According to GGA-PBEsol, orthorhombic Ca2CuO3 (Immm) (+0.5% uniaxial strain parallel to [001]) has a volume of 12.2 Å³/atom. In the lab, unstrained Ca2CuO3 (Immm) shows a volume of 12.56 Å³/atom (diffraction). According to HSE, rhombohedral TaIrNiAl (R3m) has a volume of 14.2 Å³/atom.